First-principles data

NbP in I41md
functional: GGA-PBEsol
B0: 203 GPa
measured: bulk modulus 207 GPa (synchrotron XRD in a diamond anvil cell)

příbramite (copper antimony diselenide)
functional: r²SCAN
B0: 43 GPa

CaBe2N2 in P-3m1
functional: r²SCAN
B0: 165 GPa

hexagonal MoRu3 in P-6m2
functional: r²SCAN
B0: 315 GPa

Hf2ZrSi2 in P4/mbm
functional: r²SCAN
B0: 145 GPa

Nb4N5 in I4/m
functional: r2SCAN+rVV10
B0: 295 GPa

Sc4Pt3Ga in R3m
functional: r²SCAN
B0: 127 GPa

spinel CdRh2O4
functional: r²SCAN
B0: 189 GPa

Cu8As in Cmcm
functional: r²SCAN
B0: 147 GPa

orthorhombic SrGaAlS4 in Fddd
functional: r²SCAN
B0: 43 GPa

rhombohedral K2BrCl in R-3m
functional: r2SCAN+rVV10
B0: 19 GPa

Fe4CoSiB2 in I4/mcm
functional: r²SCAN
B0: 208 GPa